{"compound": "RuMo5Cu2", "space_group": "P-6m2", "method": "GAM", "density of states within about 0.2 eV of the Fermi level [states/eV per atom]": 1.102}
{"compound": "CoPtO4", "space_group": "I41md", "system": "spins ferromagnetic", "method": "r²SCAN", "remark": "doubtful", "density of states within about 0.4 eV of the Fermi level [states/eV per atom]": 0.407}
{"compound": "La2Ag2AlInGa4", "space_group": "Pmm2", "method": "HSE", "lowest optical phonon at the zone centre (negative if imaginary) [cm⁻¹]": 50.66}
{"compound": "orthorhombic In1 O7 Pt2 Y1", "space_group": "No. 74", "method": "SevenNet-l3i5 (machine-learned potential)", "volume [Å³ per atom]": 12.1}
{"compound": "cubic Mn2 Sc1", "space_group": "No. 227", "system": "fixed ScOs2 cell", "method": "r²SCAN", "net magnetic moment [μB per atom]": 1.90}
{"compound": "Ti2PtNiSi2", "space_group": "R3m", "system": "+2.4% uniaxial strain along [11-20]", "method": "HSE", "remark": "doubtful: the result may have an error that comes from the set-up or the analysis", "onset of strong absorption (10 per μm) [eV]": 1.923, "reflectance at 589 nm [%]": 51.16, "refractive index at 589 nm": 5.789, "extinction coefficient at 589 nm": 1.147, "refractive index at 193 nm": 1.948, "extinction coefficient at 193 nm": 2.184}
{"compound": "hexagonal Al1 O1 Zr2", "space_group": "No. 194", "method": "MACE-MPA-0 (machine-learned potential)", "remark": "doubtful: it relaxed to a cell whose proportions differ from the given one's by over 8%", "bulk modulus [GPa]": 140}
{"compound": "rhombohedral lanthanum ferrite", "system": "uniaxially strained by +2% along [11-20]", "experiment": "unstrained LaFeO3 (orthorhombic perovskite, Pnma): ordered moment 4.6 μB (for Fe)", "method": "optB88-vdW", "largest spin moment on one atom [μB]": 2.959}